First-principles data

When hexagonal V$_3$Se$_2$Te$_4$ (P$\bar{6}$m2) is calculated with vdW-DF-cx+SOC, the highest spin moment of any atom is 0.904 Bohr magnetons and the largest orbital moment magnitude on any atom is 0.015 Bohr magnetons.

When rhombohedral ZnLa$_2$MnO$_6$ (R$\bar{3}$) is calculated with DFT (PBEsol), the highest spin moment of any atom is 2.670 Bohr magnetons, the MAE per atom (> 0 for easy axis) is 0.008 meV per atom, the MAE density (easy axis if positive) is 0.112 MJ/m³ and the orbital moment m$_{orb}$ of the most strongly magnetic element is -0.022 Bohr magnetons.

When BaPbUCoO6 (I-4m2) is calculated with HSE06 hybrid DFT (remark: doubtful: the run may have ended in a false, metastable or unconverged electronic or spin state), the highest spin moment of any atom is 0.844 Bohr magnetons.

When rhombohedral RuGaF$_6$ (R$\bar{3}$) is calculated with r2SCAN-L, the highest spin moment of any atom is 0.864 Bohr magnetons.

When monoclinic Na$_6$CrFeSi$_2$C$_2$O$_{14}$ (Pm) ([010]–[100] shear strain: +2.25%) is calculated with MGGAC (remark: not the ground state), the highest spin moment of any atom is 4.223 Bohr magnetons.

We ran HSE06 hybrid DFT on monoclinic V$_3$MnO$_8$ (Cm) and found that its highest spin moment of any atom is 3.471 Bohr magnetons.

When Sr2LuFeO6 (Fm-3m) is calculated with r2SCAN50, the highest spin moment of any atom is 3.541 Bohr magnetons.

We ran DFT (PBEsol) on CeCoSb2 (P4/nmm) (spins parallel) and found that its highest spin moment of any atom is 1.005 Bohr magnetons, its DOS near E$_F$ (about ±0.4 eV) is 1.693 states/eV per atom and its spin polarization near E$_F$ is -17.49 %.

When MgMn2SSe2 (Imm2) is calculated with PBEsol+SOC (remark: not the ground state), the highest spin moment of any atom is 4.349 Bohr magnetons and the largest orbital moment magnitude on any atom is 0.009 Bohr magnetons.

We ran rSCAN on tetragonal Cs$_2$MnF$_4$ (cesium tetrafluoromanganate(II)) (I4/mmm) and found that its highest spin moment of any atom is 4.611 Bohr magnetons.

We ran r2SCAN meta-GGA on orthorhombic LaFeSe$_3$ (Pnma) (AFM, alternating (110) planes) and found that its highest spin moment of any atom is 3.584 Bohr magnetons and its energy relative to the ferromagnetically initialized state is -203.2 meV per Fe atom.

When trigonal Cd$_2$NiO$_3$ (P$\bar{3}$m1) (parallel magnetic moments) is calculated with DFT (PBEsol), the highest spin moment of any atom is 1.489 Bohr magnetons, the DOS near E$_F$ (about ±0.4 eV) is 0.320 states/eV per atom and the spin polarization near E$_F$ is -5.62 %.

When ilmenite-type MnGeO3 (R-3) (-1.5% biaxial strain in the (0001) plane) is calculated with r2SCAN meta-GGA, the highest spin moment of any atom is 4.494 Bohr magnetons, the total energy per atom referenced to zero strain is 6.320 meV per atom and the mean in-plane stress σ$_∥$ (positive = tensile) is -6.235 GPa. As measured, unstrained MnGeO3 (R-3) has an ordered moment of 4.6 μB (for Mn, 4.2 K, time-of-flight neutron powder diffraction).

We ran r2SCAN meta-GGA on orthorhombic LaMnGe (Pmmn) (moments alternating up-down-up-down) and found that its highest spin moment of any atom is 3.840 Bohr magnetons. Experimentally, LaMnGe (P4/nmm) has an ordered moment of 3.58 μB (for Mn, 2 K, neutron powder diffraction).

When triclinic C$_{10}$H$_{24}$Cu$_2$N$_4$O$_8$ (P$\bar{1}$) (under 8 GPa pressure) is calculated with TPSS (remark: not the ground state), the highest spin moment of any atom is 0.178 Bohr magnetons.

When BaCoC2O6 (R-3m) (spins ferromagnetic) is calculated with HSE06 hybrid DFT, the highest spin moment of any atom is 2.731 Bohr magnetons.

We ran r2SCAN meta-GGA on IrPt4Ag3 (P3m1) (+1% biaxial strain in the (0001) plane) (remark: doubtful) and found that its highest spin moment of any atom is 0.644 Bohr magnetons.

When Cu2VGaO4 (P-6m2) (on the lattice of Cu2AlGaO4) is calculated with HSE06 hybrid DFT, the highest spin moment of any atom is 1.834 Bohr magnetons.

We ran ωB97X on rhombohedral MnPt$_3$O$_8$ (R$\bar{3}$m) and found that its highest spin moment of any atom is 3.069 Bohr magnetons and its median optical transition energy E$_{med}$ is 12.83 eV.

When orthorhombic BaGd$_2$NiO$_5$ (Immm) is calculated with HSE06 hybrid DFT, the highest spin moment of any atom is 6.850 Bohr magnetons.

We ran HSE06 hybrid DFT on monoclinic Li$_2$NiBr$_5$ (Cm) (biaxial ε$_∥$ = +0.8%, (010) plane) and found that its highest spin moment of any atom is 0.997 Bohr magnetons.

When cubic TiFeNiAl (F$\bar{4}$3m) is calculated with DFT (PBEsol) (remark: doubtful), the highest spin moment of any atom is 0.104 Bohr magnetons.

When orthorhombic MgV$_2$O$_5$ (Cmcm) (uniaxial strain ∥ [001]: +2.4%) is calculated with vdW-DF-cx, the highest spin moment of any atom is 0.991 Bohr magnetons.

We ran r2SCAN meta-GGA on tetragonal Sr$_2$HfNiO$_6$ (P4/mmm) ((110) biaxial strain, ε$_∥$ = -2.25%, ε$_⊥$ = 0) and found that its highest spin moment of any atom is 0.530 Bohr magnetons, its total energy per atom referenced to zero strain is 17.01 meV per atom and its mean in-plane stress σ$_∥$ (positive = tensile) is -9.923 GPa.

When tetragonal Ta$_2$VO$_6$ (P4$_2$/mnm) is calculated with PBEsol+SOC (remark: not the ground state), the highest spin moment of any atom is 2.297 Bohr magnetons and the largest orbital moment magnitude on any atom is 0.055 Bohr magnetons.

We ran HSE06 hybrid DFT on tetragonal CdCrSi$_4$O$_{10}$ (P4/ncc) (keeping the MgCrSi$_4$O$_{10}$ lattice) and found that its highest spin moment of any atom is 3.203 Bohr magnetons.

When tetragonal NpOSe (P4/nmm) (uniaxially strained by +2.4% along [100], zero transverse strain) is calculated with HSE06 hybrid DFT (remark: doubtful: the cells may be in different spin or electronic states, so their differences needn't come from the stated change), the highest spin moment of any atom is 3.104 Bohr magnetons.

We ran DFT (PBEsol) on triclinic MgCdCoAs$_2$O$_8$ (P1) (biaxial ε$_∥$ = +0.8%, (001) plane) and found that its highest spin moment of any atom is 2.574 Bohr magnetons, its total energy per atom referenced to zero strain is 0.590 meV per atom and its mean in-plane stress σ$_∥$ (positive = tensile) is 1.228 GPa.

When tetragonal KMn$_4$As$_3$ (P4/mmm) is calculated with HSE06 hybrid DFT, the highest spin moment of any atom is 4.406 Bohr magnetons.

When trigonal Cs$_2$ReF$_6$ (cesium hexafluororhenate(IV)) (P$\bar{3}$m1) (biaxial ε$_∥$ = -1.5%, (0001) plane) is calculated with DFT (PBEsol), the highest spin moment of any atom is 2.454 Bohr magnetons, the total energy per atom referenced to zero strain is 1.690 meV per atom and the mean in-plane stress σ$_∥$ (positive = tensile) is -0.725 GPa.

We ran AM05 on rhombohedral CsTmS$_2$ (R$\bar{3}$m) (biaxial ε$_∥$ = +2%, (0001) plane) and found that its highest spin moment of any atom is 1.621 Bohr magnetons.

We ran r2SCAN meta-GGA on cubic rubidium nickel fluoride and found that its highest spin moment of any atom is 1.714 Bohr magnetons.